r²SCAN gives ZnMgCaN2 (P3m1) a D_calc of 4.16 g cm⁻³, an E_hull (compound itself excluded from the hull) of -8 meV per atom and an E_coh per atom of 3.76 eV/atom.
r²SCAN gives BeB2C2 (Cc) a volume per atom of 7.9 Å^3/atom.
PBE+U linear response, Monte Carlo predicts that ilmenite-type MnNiO3 (R-3) (transition: Curie) has a linear-response Curie temperature T_C of 209 K. As measured, it has a Curie temperature of 164 °C, or 437 K (ilmenite).
r²SCAN predicts that Rb4NaYO4 (P21212) has a volume per atom of 22.0 Å^3/atom.
r²SCAN+rVV10 gives Bi2Rb3Br9 (P-3m1) a formation energy of -1.35 eV/atom.
PBE predicts that NbCrF6 (I4/mmm) has a volume per atom of 17.8 Å^3/atom. As measured, it has a volume of 16.22 Å³/atom (293 K, diffraction).
r²SCAN+U predicts that K2NiF4 (I4/mmm) has a calculated E_g (direct) of 5.28 eV.
r²SCAN gives Rh7Sc4Ge6 (Im-3m) a volume per atom of 15.8 Å^3/atom.
r²SCAN predicts that LiYbSi2O6 (C2/c) has a maximum local moment m_max of 0.94 Bohr magnetons.
HSE06 predicts that RbCaAlF6 (F-43m) has a calculated E_g (direct) of 9.59 eV.
r²SCAN+rVV10 predicts that Bi2KO3I (P6mm) has a net magnetization of 0.00 Bohr magnetons per atom.
PBE predicts that MnLiSb (P4/nmm) has a maximum local moment m_max of 3.46 Bohr magnetons, a J_s of 0.00 T and a lowest energy among non-FM spin configurations, referenced to FM of -230 meV per magnetic atom.